{"formula": "CdZn4S3Se2", "sg": "R3m", "case": "on the lattice of MgZn4S3Se2", "xc": "r²SCAN+D3(BJ)-ATM", "theoretical lowest direct band-gap energy E_dir [eV]": 1.826}
{"formula": "MgZnSn2As4", "sg": "#82", "case": "+1% isotropic strain within the (100) plane", "xc": "GGA-PBEsol", "remark": "without LO-TO splitting", "highest Γ-point phonon frequency [cm^-1]": 299}
{"formula": "SnGe3S8", "sg": "#81", "case": "constrained to the SnGe3Se8 lattice", "xc": "evGW0@r²SCAN", "theoretical lowest direct band-gap energy E_dir [eV]": 3.987}
{"formula": "Hg4BiSb7", "sg": "#156", "xc": "GGA-PBEsol", "compression modulus [GPa]": 39}
{"formula": "IrRh5Ni3", "sg": "P31m", "xc": "r²SCAN", "density ρ [g/cm3]": 12.61, "mean nearest-neighbor separation [angstrom]": 2.565, "a-axis lattice constant [angstrom]": 4.597, "c [angstrom]": 6.352, "avg. NN distance at the Rh site (12 neighbors) [angstrom]": 2.646}
{"formula": "half-Heusler NbIrGe", "xc": "rSCAN", "theoretical lowest direct band-gap energy E_dir [eV]": 1.450}
{"formula": "Sr2H4SeS3", "sg": "#8", "case": "uniaxial strain ε = -3% along [001]", "xc": "PBE0", "theoretical bandgap [eV]": 4.96}
{"formula": "KLi2Sb", "sg": "#225", "xc": "AM05", "CBM effective mass [m₀]": 0.48}
{"formula": "GeAs2Te4", "sg": "#166", "case": "+1.2% isotropic strain within the (0001) plane", "xc": "rVV10", "remark": "doubtful: the gap is so narrow that the bands may be crossed or inverted", "theoretical lowest direct band-gap energy E_dir [eV]": 0.236}
{"formula": "RhPdAg4", "sg": "Pmmm", "xc": "optB86b-vdW", "DOS within ~0.2 eV of E_F [states/eV per atom]": 0.556, "spin polarization near the Fermi level [%]": -24.95, "max. atomic spin moment m_s [Bohr magnetons]": 0.494}
{"formula": "KTlH2I4", "sg": "#97", "xc": "B3LYP", "theoretical lowest direct band-gap energy E_dir [eV]": 4.303}
{"formula": "LaGa6Si", "sg": "#123", "xc": "GGA-PBEsol", "heat of formation [eV per atom]": -0.28}
{"formula": "In3TaS4", "sg": "I-43m", "xc": "HSE", "mean atomic volume [A^3/atom]": 28.4}
{"formula": "Cu3Sn", "sg": "#194", "case": "-2% isotropic strain within the (0001) plane", "xc": "LDA", "mean atomic volume [A^3/atom]": 13.2, "experiment": "unstrained Cu3Sn (Cmcm): volume 14.29 Å³/atom (293 K, diffraction)"}
{"formula": "Pb5C4Ge", "sg": "#119", "case": "+1% (001) biaxial strain, out-of-plane dimension fixed", "xc": "HSE", "DOS within ~0.2 eV of E_F [states/eV per atom]": 0.119, "elastic strain energy [meV per atom]": 2.289, "average in-plane normal stress (+ tensile, − compressive) [GPa]": 1.728}
{"formula": "α-silver gallium oxide", "sg": "#166", "case": "-2% isotropic strain within the (0001) plane", "xc": "vdW-DF-C09", "elastic strain energy [meV per atom]": 9.487, "average in-plane normal stress (+ tensile, − compressive) [GPa]": -6.547}
{"formula": "mercury sulfide", "sg": "#225", "case": "constrained to the PbS lattice", "xc": "LDA", "DOS within ~0.2 eV of E_F [states/eV per atom]": 0.622, "average Fermi velocity [10⁵ m/s]": 4.623}
{"formula": "GaAl2As2P", "sg": "#8", "xc": "mTASK", "remark": "doubtful", "CBM effective mass [m₀]": 0.33}
{"formula": "GaAlN2", "sg": "P4/nmm", "case": "at 8 GPa", "xc": "GGA-PBEsol", "theoretical bandgap [eV]": 2.19}
{"formula": "Mg2Sc2Zr", "sg": "#139", "xc": "HSE", "remark": "without LO-TO splitting", "highest Γ-point phonon frequency [cm^-1]": 251}
{"formula": "ScNiC2", "sg": "#38", "xc": "LDA", "lowest ω_opt(Γ) (< 0 if imaginary) [cm^-1]": 227.3}
{"formula": "Ca2PtPd", "sg": "#225", "xc": "r²SCAN", "compression modulus [GPa]": 71}
{"formula": "ScAl3N4", "sg": "Amm2", "case": "at 20 GPa", "xc": "GGA-PBEsol", "remark": "without LO-TO splitting", "highest Γ-point phonon frequency [cm^-1]": 793}
{"formula": "PdNiF6", "sg": "#148", "xc": "HSE", "remark": "without LO-TO splitting", "highest Γ-point phonon frequency [cm^-1]": 603}
{"formula": "ZrVC", "sg": "#12", "xc": "r²SCAN", "theoretical bandgap [eV]": 0.00}
{"formula": "MnGe4SSe4", "sg": "#160", "xc": "LDA", "remark": "not the ground state", "total magnetic moment per atom [μB per atom]": 0.50}
{"formula": "MgCd4S2Se3", "sg": "#44", "xc": "r²SCAN", "hole eff. mass (directional harmonic avg.) [m₀]": 0.381}
{"formula": "PbSb2O6-type calcium metaantimonate", "sg": "#162", "case": "-3% isotropic strain within the (0001) plane", "xc": "rev-vdW-DF2", "theoretical lowest direct band-gap energy E_dir [eV]": 3.530}
{"formula": "YSc2InN4", "sg": "#99", "case": "+0.75% isotropic strain within the (001) plane", "xc": "HSE", "theoretical lowest direct band-gap energy E_dir [eV]": 1.464}
{"formula": "BaSrCd4In2Ga2", "sg": "#38", "xc": "PET-OMat-S (machine-learned potential)", "compression modulus [GPa]": 38}
{"formula": "InAl4BiSb4", "sg": "#8", "xc": "r²SCAN", "theoretical bandgap [eV]": 1.15}
{"formula": "RbNaCdF6", "sg": "P312", "xc": "GGA-PBEsol", "G_Hill [GPa]": 7.24, "Young's modulus E in the Hill approximation [GPa]": 19.35, "c11 [GPa]": 32.49, "c12 [GPa]": 20.16, "c13 [GPa]": 14.27, "c33 [GPa]": 21.66}